| Compound | Space group | Theory | Remark | Calculated band gap [eV] | lab value |
|---|---|---|---|---|---|
| rubidium sodium uranium sulfide (Rb3NaU3S8) | R-3m | HSE06 | - | 2.37 | - |
| copper uranium bromide (CuUBr6) | C2 | HSE06 | - | 1.84 | - |
| KMo2SbO8 | P-1 | HSE06 | - | 3.41 | - |
| Ti3WIr2 intermetallic | P4/mmm | r2SCAN | - | 0.00 | - |
| K3VSi2O7 | Cmcm | HSE06 | - | 3.10 | - |
| Ba8AgSn2 intermetallic | C2/m | r2SCAN | - | 0.00 | - |
| thallium praseodymium dysprosium telluride (Tl3PrDy2Te6) | C2/m | r²SCAN+rVV10 | 4f levels left out | 0.72 | - |
| Berthollet's salt | Pnma | HSE06 | - | 7.33 | KClO3 (P21/m): band gap = 8.0 eV (reflection and photoemission yield spectra) |